First-principles data

Pd2MgAs (No. 62), (001)-oriented surface, thickness t = 11.2 Å / HSEsol / calculated band-gap energy: 0.00 eV
Ba2P (No. 227), (001)-oriented surface, thickness t = 13.1 Å / MS-PBEl / calculated band-gap energy: 0.00 eV
Al2Pt2LaMg (No. 164) / DFT-PBEsol / calculated band-gap energy: 0.00 eV
LiRbBr2 (No. 129), (100)-oriented surface, thickness t = 10.0 Å / hybrid DFT (HSE06) / calculated band-gap energy: 5.40 eV
Pt3AgCu8, (001) film, about 13 Å thick ({111} on the underlying cubic axes), with Ni for the outermost Cu / hybrid DFT (HSE06) / calculated band-gap energy: 0.00 eV
SnSr2O4 (No. 64), (110)-oriented surface, thickness t = 7.8 Å / HISS / calculated band-gap energy: 4.78 eV; vs lab value: bulk SnSr2O4 (Cmce): optical gap 4.6 eV (roughly, at an unstated temperature, by optical absorption)
SnIrY (No. 62), (001)-oriented surface, thickness t = 15.9 Å / HSE12s / calculated band-gap energy: 0.00 eV
AlCuAg2Sc4 (No. 166), (11-20)-oriented surface, thickness t = 4.7 Å / hybrid DFT (HSE06) / calculated band-gap energy: 0.00 eV